First-principles data

orthorhombic ordered In$_{0.5}$Ga$_{0.5}$N (Amm2), neutral gallium vacancy (site 1 of 2), periodic cell with 32 atoms by HISS => theoretical largest energy gap near the Fermi level 1.222 eV, theoretical energy gap between occupied and unoccupied states 1.222 eV, net spin magnetization integrated over the cell 3 Bohr magnetons, maximum atom-resolved spin moment 0.739 Bohr magnetons; vs lab value: In0.5Ga0.5N (alloy, wurtzite, P63mc): band gap = 1.75 eV (film, 295 K, optical absorption)